Computed values

## Ba (#229), ε_biax = +1.5% in the (001) plane
r²SCAN+D3(BJ)-ATM results
resistivity times mean free path, ρλ (in the basal plane): 24.64 10⁻¹⁶ Ω m²
resistivity times mean free path, ρλ (along c): 25.95 10⁻¹⁶ Ω m²
energy relative to the unstrained cell: 1.188 meV/atom
mean in-plane stress, positive in tension: 0.200 GPa

## Ni6Zn2C (Fm-3m)
PBEsol results
volume: 10.4 Å³ per atom

## CuScSn (P63mc), on the lattice of CuTiSn
PET-OMAD-S (machine-learned potential) results
remark: without LO-TO splitting
top optical phonon: 309 cm⁻¹

## CoB (cobalt boride) (#62), ε_biax = +0.8% in the (001) plane
MACE-MPA-0 (machine-learned potential) results
energy relative to the unstrained cell: 1.453 meV/atom
mean in-plane stress, positive in tension: 3.721 GPa

## intermetallic Zn3Cu (#139), same cell size and shape as Au3Cu
r2SCAN results
mean distance to the nearest neighbour: 2.830 Å
mean distance from the Zn site to its 12 nearest neighbours: 2.837 Å

## KPS2 (#164)
r2SCAN results
energy of formation: -0.43 eV per atom

## intermetallic ScMnNiPt (#216), same cell size and shape as ScMnRhPt
r2SCAN results
lowest optical phonon at the zone centre (negative if imaginary): 106.1 cm⁻¹

## HfO2 (hafnium oxide) (#60)
HSE06+BSE results
binding energy of the lowest direct exciton: 0.640 eV
energy of the lowest bright exciton: 5.797 eV
refractive index at 589 nm with excitons: 2.099
experimental value: HfO2 (phase not stated): refractive index = 1.95 (infrared)

## Hf2ZrRuN4 (P4mm)
PET-OMat-S (machine-learned potential) results
energy of formation: -1.28 eV per atom

## HfSi2GeO8 (#71)
r2SCAN results
volume: 9.4 Å³ per atom

## intermetallic Hf3AuCu2 (#123)
r2SCAN results
volume: 17.5 Å³ per atom

## intermetallic HfPd (#63)
HSE06 results
density of states within about 0.2 eV of the Fermi level: 0.455 states/eV per atom
mean Fermi velocity: 3.999 10⁵ m/s

## intermetallic TiMoCu (#129)
HSE06 results
elastic constant C33: 298.9 GPa
elastic constant C44: 79.94 GPa
Poisson's ratio (Hill average): 0.285
longitudinal speed of sound in a polycrystal: 6.167 km/s
transverse speed of sound in a polycrystal: 3.379 km/s
elastic Debye temperature: 460.0 K

## Sr3P2 (strontium phosphide) (#12)
PBEsol results
shear modulus (Hill average): 17.54 GPa
Young's modulus (Hill average): 45.24 GPa
highest zone-centre vibration of the computed cell: 285.2 cm⁻¹
Poisson's ratio (Hill average): 0.289
longitudinal speed of sound in a polycrystal: 4.158 km/s
transverse speed of sound in a polycrystal: 2.263 km/s

## CdGaAsS (#160)
TASK results
hole mass (harmonic mean over directions): 0.194 m_e

## SrMgAu5 (I-4m2)
r²SCAN+D4 results
computed band gap: 0.00 eV

## Sc3AuZn3Si2 (scandium gold zinc silicide) (#189)
PBEsol results
remark: without LO-TO splitting
top optical phonon: 330 cm⁻¹

## cubic perovskite RbVF3
r2SCAN results
lattice constant a: 4.170 Å
density: 4.429 g/cm³
mean distance to the nearest neighbour: 2.258 Å
experimental value: a = 4.182 Å (diffraction)

## InTiAl2Sb4 (indium titanium aluminum antimonide) (#82)
r²SCAN+SOC results
net moment: 0.13 μB per atom

## LuAgSe2 (lutetium silver selenide) (#10)
PBEsol results
transverse speed of sound in a polycrystal: 1.664 km/s
elastic Debye temperature: 191.7 K

## Sc2BaSnO6 (scandium barium tin oxide) (#146), same cell size and shape as Sc2PbSnO6
r2SCAN results
remark: without LO-TO splitting
top optical phonon: 706 cm⁻¹

## intermetallic Ti3Au2Ga (#123), same cell size and shape as Ti3Pt2Ga
PBEsol results
resistivity at 300 K: 19.8 μΩ cm

## Rb2NbMnF6 (rubidium niobium manganese fluoride) (#225)
PBEsol results
Poisson's ratio (Hill average): 0.404
longitudinal speed of sound in a polycrystal: 4.403 km/s
transverse speed of sound in a polycrystal: 1.766 km/s
elastic Debye temperature: 238.2 K

## Rb2NaLiSe2 (P-4m2)
PBEsol results
remark: doubtful
mean lattice thermal conductivity at 300 K: 0.941 W/(m K)
lattice thermal conductivity across the c axis at 300 K: 0.999 W/(m K)
lattice thermal conductivity along the c axis at 300 K: 0.825 W/(m K)
mean lattice thermal conductivity at 300 K with a single isotope of each element: 0.946 W/(m K)